First-principles data

## AlN (aluminum nitride)
HSE06 hybrid DFT results
calculated direct gap E$_{g}$^dir: 5.65 eV
experiment: band gap 6.2 eV (wurtzite, 298 K)

## cubic strontium titanate (space group Pm-3m)
HSE06 hybrid DFT results
high-frequency relative permittivity: 5.07
minimum optical phonon frequency at q = 0: -107 cm⁻¹
highest optical phonon frequency for q → 0 including the nonanalytic term: 782 cm⁻¹
experiment: electronic permittivity 5.8 (powder, infrared reflectivity fit)

## MgBeSn$_{2}$P$_{4}$(211) (space group I-4)
r2SCAN+rVV10 results
specific surface energy: 1.02 J m-2

## GeMoO$_{2}$ (space group Cmce)
HSE06 hybrid DFT results
calculated band gap E$_{g}$: 0.00 eV

## Cu2InAlSe3S (space group P1)
r2SCAN meta-GGA results
ΔE$_{f}$: -0.69 eV/atom

## MgRuO$_{4}$ (space group I4$_{1}$md)
r2SCAN meta-GGA results
theoretical density: 4.91 g/cm3
formation energy ΔE$_{cp}$ relative to the most competing phases: 76 meV per atom
cohesive energy (E$_{coh}$): 4.80 eV/atom
DOS(E$_{F}$): 0.16 per eV per atom

## BaPO$_{3}$F (barium monofluorophosphate) (space group P2$_{1}$/c)
an estimate of Ce³⁺'s light (r2SCAN+U ΔSCF and a learned potential's force constants, scaled to measurement) results
estimated Ce³⁺ 5d–4f photoluminescence (PL) energy: 4.07 eV

## Cu$_{2}$TiTe$_{3}$(20-1) (space group C2/m)
r2SCAN+rVV10 results
specific surface energy: 0.29 J m-2

## Na$_{2}$CrF$_{4}$ (space group P2$_{1}$/c)
HSE06 hybrid DFT results
remark: the magnetic order is undecided
largest atomic magnetic moment: 3.11 μ_B
volume magnetization μ$_{0M}$: 0.51 T
energetic preference for ferromagnetism over the lowest-lying alternative ordering: 0.0 meV per magnetic atom

## Er$_{7}$PtS$_{5}$ (space group Cmcm)
HSE06 hybrid DFT results
remark: 4f levels left out
calculated band gap E$_{g}$: 0.00 eV

## CuMg$_{2}$AlSe$_{4}$ (space group I-42m)
r2SCAN+rVV10 results
ΔE$_{f}$: -1.08 eV/atom

## IrGe (space group Pnma), (011) surface
r2SCAN meta-GGA results
remark: on (011), O next to Ge, H to Ir
E$_{a}$(H$_{2}$O* dissociation, r2SCAN): 0.51 eV
activation barrier E$_{a}$ for dissociative adsorption of H$_{2}$O(g) calculated with the r2SCAN functional: 0.10 eV
r2SCAN final-state (FS) energy of H$_{2}$O split into neighbouring adsorbates: -0.90 eV
r2SCAN transition-state energy for H$_{2}$O dissociation: 0.1 eV